Calculated properties

Crystal	Space group	System	Theory	Remark	Calculated band gap [eV]	expt.
AgCuZn4	C2/m	-4.5% biaxial strain in the (100) plane	optB86b-vdW	-	0.00	-
Cu3AuSn6	R-3m	-1% uniaxial strain along [0001]	DFT-r2SCAN	-	0.00	-
Ga3 Zn1	P4/mmm, no. 123	ε_[110] = +1.5%, uniaxial	rMGGAC	-	0.00	-
Ag3 Pd4 Sn2	C2/m, no. 12	-	HISS	-	0.00	-
Ac1 Bi2 K1 Li2	P-3m1, no. 164	-	HSE12s	-	0.99	-
Al1 In3 N3 Sb1	P3m1, no. 156	-	rev-vdW-DF2	-	0.00	-
Br2 Cs1 Cu1 I1	I4/mmm, no. 139	-	DFT-HSE06	doubtful	0.67	-
Ba2CaS3	P-3m1	-	r2SCAN0	-	3.96	-
In1 Sc2 Se1	P6_3/mmc, no. 194	-	sX-LDA	-	0.00	-
Bi2 I1 In1 S4	C2/m, no. 12	-3% (001) biaxial strain	DFT-r2SCAN	-	1.66	-
Ba1 Ca1 Cl1 P1	R3m, no. 160	-	DFT-r2SCAN	-	1.63	-
delafossite copper gallium oxide	R-3m, no. 166	ε_[11-20] = -0.75%, uniaxial	DFT-r2SCAN	-	1.27	unstrained CuGaO2 (R-3m): band gap = 2.55 eV (powder, optical absorption)